Calculated properties

Cd4S2TeSe in I-42m was studied in HSE06@PBE, where its calculated bandgap energy equals 1.46 eV.
Within PBEsol+D3(BJ), AlGa3O6 in R3 (remark: doubtful: it includes the strain energy of another functional's geometry) is found to have an enthalpy of mixing ΔH_mix from the R-3c end members Al2O3 and Ga2O3 of 4.973 meV per atom.
Within PET-OMat-S (machine-learned potential), the (010) surface of Cd3Zn2S5 in Cm (7.9 Å film) is found to have an E_surf of 0.34 J/m2.
Within DFT-PBEsol, the (10-10) surface plane of Zr2CAl MAX phase in P6_3/mmc (film thickness 11.4 Å) is found to have an E_surf of 2.38 J/m2.
Within DFT-PBE, antiperovskite Ca3NBi in Pm-3m is found to have a K0 of 54 GPa.
A neutral Pt interstitial in PtGe2 in Pnnm (supercell of 24 atoms) was studied in LAK, where its mean density of states in a window of roughly ±0.4 eV centred on EF equals 0.272 states/eV per atom.
NbHf3O8 in C222 was studied in DFT-PBEsol, where its mean atomic volume equals 13.6 Å3/atom.
Within DFT-r2SCAN, F at the N position in rock salt ZrN in Fm-3m (1 in every 16 substituted) is found to have a cell length a of 4.606 Å, an average distance from the impurity site to the 6 nearest atoms of 2.490 Å and a relative change in volume per atom of 1.216 %.
Within DFT-PBEsol, the (001) surface of In in Im-3m (11.4 Å film) is found to have a work function φ of 3.85 eV. Measurements on In (I4/mmm) find a work function of 4.12 eV.
Sb at the Te position in TaTeF2 in P4/mmm (1 in every 8 substituted) was studied in DFT-PBEsol, where its cell length a equals 4.045 Å, its unit cell dimension c equals 5.341 Å, its average distance from the impurity site to the 2 nearest atoms equals 2.690 Å and its relative change in volume per atom equals -0.237 %.
Within DFT-PBE, Cd2HgS2Se in P3m1 (remark: without LO-TO splitting) is found to have a highest Γ-point phonon frequency of 271 cm-1.
Na3BSeS2 in C2/c was studied in PET-OMat-S (machine-learned potential), where its formation enthalpy equals -0.91 eV per atom.
The (10-10) surface plane of C14 ZrMn2 in P6_3/mmc (film thickness 8.4 Å) was studied in DFT-PBEsol, where its mean density of states in a window of roughly ±0.2 eV centred on EF equals 1.248 states/eV per atom, its spin polarisation near the Fermi level equals 10.11 % and its maximum atom-resolved spin moment equals 3.010 μ_B.
Nb at the Ta position in cubic Laves phase TaCo2 (1 in every 8 substituted) was studied in DFT-PBE, where its cell length a equals 6.721 Å, its average distance from the impurity site to the 16 nearest atoms equals 2.819 Å and its relative change in volume per atom equals 0.012 %.
Within DFT (LDA), NbMoS4 in C2/m (remark: doubtful: it includes the strain energy of another functional's geometry) is found to have a formation enthalpy of -1.13 eV per atom.
The (110) surface plane of HfTi2Fe in P4/mmm (film thickness 8.4 Å) was studied in WC (remark: doubtful: it includes the strain energy of another functional's geometry), where its E_surf equals 1.89 J/m2.